1. ScPd2 [Fddd]: r²SCAN magnetization M 0.0 μ_B/atom
2. monoclinic TiTaMo [C2/m, no. 12], (010) surface: r2SCAN+rVV10 surface energy 2.8 J m-2
3. Ga2SiTe [P-4m2], (101) surface: r2SCAN+rVV10 (remark: may be polar) surface energy 0.9 J m-2
4. cubic CsAlO2 [Fd-3m, no. 227]: PBEsol mean atomic volume 17 Å3/atom; vs experimental value: volume 16.60 Å³/atom (diffraction)
5. ZrZn3 [P63/mmc]: r²SCAN shear modulus G 43 GPa, Young's modulus of elasticity 114 GPa
6. Ba2Fe2OS2F2 [I4/mmm]: HSE06 calculated lowest direct bandgap 3.20 eV, calculated Eg^SOC 3.18 eV
7. CuAu-ordered InGaSb2 [P-4m2], (210) surface: r2SCAN+rVV10 surface energy 0.7 J m-2
8. monoclinic Pt3Sn2Sb4 [Pm, no. 6]: PBEsol mean atomic volume 23 Å3/atom
9. beta-Nb2C, (20-21) surface: r²SCAN surface energy 3.0 J m-2
10. cubic CoPt7 [Fm-3m, no. 225]: r²SCAN incompressibility 257 GPa
11. orthorhombic SrCaGe [Pnma, no. 62], (001) surface: r²SCAN (remark: on (001), next to Ca, Ge and Sr) r2SCAN dissociative adsorption energy of H2 (adjacent fragments) -0.94 eV
12. monoclinic Y2Mo3O12 [C2/c, no. 15]: the study of doping limits (r2SCAN, against HSE06's band edges) depth of the n-type pinning level below the bottom of the conduction band 0.04 eV, p-type Fermi level limit above Ev 2.44 eV
13. rhombohedral HfNbC2 [R-3m, no. 166], (10-14) surface: r²SCAN r2SCAN molecular adsorption energy of H2O -0.76 eV
14. orthorhombic BaSiN2 [Cmce, no. 64]: a calculation of Ce³⁺'s light (r2SCAN+U ΔSCF and a learned potential's force constants) width per band of the emission doublet of trivalent cerium at 300 K 358 meV
15. Hf8ON2 [C2/m]: r2SCAN+rVV10 mean atomic volume 17 Å3/atom
16. monoclinic YTh3 [C2/m, no. 12]: r²SCAN (remark: 65% if the elements aren't told apart) area fraction of the dominant facet family in the Wulff shape 35 %
17. cubic Hf2OsRh [Fm-3m, no. 225]: r²SCAN magnetization M 0.0 μ_B/atom
18. monoclinic Y6BiS3 [P21/m, no. 11]: HSE06 calculated bandgap 0.0 eV
19. tetragonal Fe3Co7 [P4/mmm, no. 123]: r²SCAN shear modulus G 113 GPa, Young's modulus of elasticity 285 GPa
20. B2 YAl: r²SCAN magnetization M 0.0 μ_B/atom
21. orthorhombic CsMoO2F3 [Imma, no. 74]: r2SCAN+rVV10 density 4.27 g cm⁻³, energy relative to competing phases -28 meV per atom, cohesive energy of the solid 4.90 eV atom⁻¹; vs experimental value: CsMoO2F3 (phase not stated): density 4.21 g/cm³ (X-ray density, powder X-ray diffraction)
22. Ca3CuAg [P21/m]: r²SCAN magnetization M 0.0 μ_B/atom
23. monoclinic Gd(OH)S [P21/m, no. 11]: HSE06 calculated bandgap 3.7 eV
24. rhombohedral Mg2MnWO6 [R3, no. 146], neutral Va_O defect: r²SCAN vacancy-induced Δμ_tot 0.00 μB